Computed values

[DFT-r2SCAN] rock-salt SrTe: calculated band gap = 2.18 eV; vs observed: smallest direct gap = 3.6 eV (optical spectroscopy)
[DFT-PBE] Mo1 N2 Ti1 in P-3m1, under 15 GPa: calculated band gap = 0.00 eV